{"formula": "Yb-Hg compound YbHg2", "sg": "P6/mmm", "case": "point defect Ta_Yb, substituted fraction x = 1/12", "xc": "r²SCAN", "lattice parameter a [Å]": 4.889, "c-axis lattice parameter [Å]": 3.445, "average nearest-neighbor distance at the 14-coordinate dopant site [Å]": 3.242, "volume change per atom [%]": -2.168}
{"formula": "Ti-V-Mo-Co compound TiVMoCo", "sg": "F-43m", "case": "(110) facet, film 6.3 angstroms in thickness", "xc": "r²SCAN", "density of states N(E) averaged over approximately E_F ± 0.2 eV [states/eV per atom]": 1.018}
{"formula": "Pt-Cu-Sn-Pb compound Pt6Cu8SnPb", "sg": "P-1", "xc": "HISS", "remark": "doubtful: it includes the strain energy of another functional's geometry", "mixing energy relative to Pt3Cu4Sn and Pt3Cu4Pb in the C2/m structure [meV atom⁻¹]": 1.080}
{"formula": "Mg-Y-Pd-Au compound Mg3Y3Pd2Au", "sg": "P-62m", "case": "(10-10) facet, film 12.9 angstroms in thickness", "xc": "mBEEF", "remark": "doubtful: it includes the strain energy of another functional's geometry", "surface formation energy [J/m²]": 1.19}
{"formula": "V-Ni compound V5Ni", "sg": "C2/m", "case": "point defect Cr_V (site 1 of 3), substituted fraction x = 1/20", "xc": "HSE", "density of states N(E) averaged over approximately E_F ± 0.4 eV [states/eV per atom]": 0.750}
{"formula": "lanthanum(III) telluride (La2Te3)", "sg": "Fddd", "xc": "HSE", "lattice parameter a [Å]": 9.317, "unit-cell parameter b [Å]": 12.96, "c-axis lattice parameter [Å]": 27.59, "mass per unit volume [g cm⁻³]": 5.272, "⟨d_NN⟩ [Å]": 3.216, "mean interatomic distance between tellurium and its 4 nearest neighbouring atoms [Å]": 3.227, "expt.": "La2Te3 (Th3P4-defect structure, I-43d): density 6.6 g/cm³"}
{"formula": "Sr-Ru-Ir-Ga compound SrRuIrGa2", "sg": "I-4m2", "case": "(100) facet, film 10.6 angstroms in thickness", "xc": "r²SCAN", "workfunction [eV]": 3.93}
{"formula": "InAlPSb (010) surface", "sg": "Cc", "case": "film 4.2 angstroms in thickness", "xc": "HSE", "calculated E_g^dir [eV]": 2.362}
{"formula": "Cr2O3", "sg": "Immm", "case": "(010) surface, 3.9 Å film", "xc": "r²SCAN", "remark": "not the ground state", "total magnetic moment per atom [μB per atom]": 1.20}
{"formula": "Co-Pt-Ni-Al compound CoPtNi2Al4", "sg": "P4mm", "case": "point defect Ir_Co, substituted fraction x = 1/4", "xc": "DFT-LDA", "density of states N(E) averaged over approximately E_F ± 0.4 eV [states/eV per atom]": 0.427, "M_tot per cell [μ_B]": 0.001, "maximum local spin moment [μ_B]": 0.001}
{"formula": "kesterite BeCu2SnSe4", "case": "point defect Bi_Sn, substituted fraction x = 1/4", "xc": "SG4", "calculated occupied-unoccupied gap [eV]": 0.000}
{"formula": "yttrium scandium copper oxide YScCu2O4", "sg": "P-3m1", "xc": "GGA-PBEsol", "heat of formation [eV/atom]": -2.38}
{"formula": "Pt-Zn-Sn compound Pt2Zn3Sn2", "sg": "P6_3/mmc", "case": "point defect Mg_Sn, substituted fraction x = 1/12", "xc": "r2SCAN+rVV10", "density of states N(E) averaged over approximately E_F ± 0.4 eV [states/eV per atom]": 0.277}
{"formula": "V2MoCr", "sg": "P4/mmm", "xc": "HSE", "density of states N(E) averaged over approximately E_F ± 0.4 eV [states/eV per atom]": 0.709}
{"formula": "BaMg5Ga2", "sg": "Immm", "xc": "PET-MAD-S 1.6 (machine-learned potential)", "G_H [GPa]": 24.67, "aggregate Young's modulus Y (VRH) [GPa]": 60.53, "Poisson's ratio (Voigt–Reuss–Hill average)": 0.227, "longitudinal sound speed in the polycrystalline material [km s⁻¹]": 4.607, "polycrystalline shear wave velocity [km s⁻¹]": 2.739, "Θ_D (elastic) [K]": 308.2}
{"formula": "rubidium hafnium chloride (Rb2HfCl6)", "sg": "R-3", "xc": "PET-OMat-S (machine-learned potential)", "heat of formation [eV/atom]": -2.18}
{"formula": "Sr-Cu-Sn compound SrCu2Sn", "sg": "R-3m", "xc": "GGA-PBEsol", "heat of formation [eV/atom]": -0.26}
{"formula": "HfP2O6F2", "sg": "P-3m1", "xc": "HSE06+D3", "calculated band gap [eV]": 6.74}
{"formula": "ScPd", "sg": "Cmcm", "xc": "GGA-PBEsol", "V/N [A^3/atom]": 18.1, "expt.": "ScPd (Pm-3m): volume 17.69 Å³/atom (diffraction)"}
{"formula": "lanthanum ruthenium silicide LaRuSi2", "sg": "P2_1/m", "case": "(010) facet, film 10.2 angstroms in thickness", "xc": "r2SCAN+SOC", "remark": "doubtful: it includes the strain energy of another functional's geometry", "surface formation energy [J/m²]": 1.47}
{"formula": "strontium hafnium nitride SrHf3N4", "sg": "P6_3/mmc", "case": "point defect O_N (6-fold site), substituted fraction x = 1/24", "xc": "r²SCAN", "energy of substitution [eV]": -1.35}
{"formula": "orthorhombic ruthenium diboride", "xc": "optB88-vdW", "density of states N(E) averaged over approximately E_F ± 0.4 eV [states/eV per atom]": 0.255}
{"formula": "silver tin selenide Ag4SnSe5", "sg": "I4/m", "xc": "HSE", "calculated band gap [eV]": 0.00}
{"formula": "InGa6P3As4", "sg": "P1", "case": "neutral point defect V_As (site 1 of 4), simulation box of 28 atoms", "xc": "r²SCAN", "calculated max. energy gap near E_F [eV]": 0.333, "calculated occupied-unoccupied gap [eV]": 0.000}